Calculated properties

Ca2ZnGe2O7 [P-421m] / HSE06 / calculated E_gap 4.9 eV
Sr3W2O9 [C2/c], (001) surface / r²SCAN / surface energy γ 0.6 J m-2
Al7IrW12O48 [P1] / r²SCAN / theoretical density 5.27 g/cm³ / formation energy ΔE_cp relative to the most competing phases 93 meV atom⁻¹ / crystal binding energy relative to isolated atoms 6.31 eV per atom
KBa6TaSi6F42 [R-3] / r²SCAN / formation energy per atom -3.8 eV per atom
GeS [R3m] / optB86b-vdW / average volume per atom 20 Å³/atom [observed: GeS (Pnma): volume = 20.48 Å³/atom (diffraction)]
Rb3SeS4 [P-4c2, no. 116] / r²SCAN+rVV10 / calculated minimum vertical gap between the valence and conduction bands 0.59 eV
Y3PON4(111) slab [I4/mcm, no. 140] / r²SCAN / surface energy γ 1.6 J m-2
NaAgGaAlO4(101) slab [Pc, no. 7] / r²SCAN / surface energy γ 1.1 J m-2
SrAl4O6 [P-31c, no. 163] / r²SCAN / magnetic moment per atom 0.0 μB/atom
Hf2C(0001) slab [R-3m, no. 166] / r²SCAN / vacuum work function 4.6 eV
Sc2ZrS4 [I4/mmm, no. 139] / r²SCAN / K_0 97 GPa
KCu2BS3 [Pnma, no. 62] / HSE06+D3 / average volume per atom 18 Å³/atom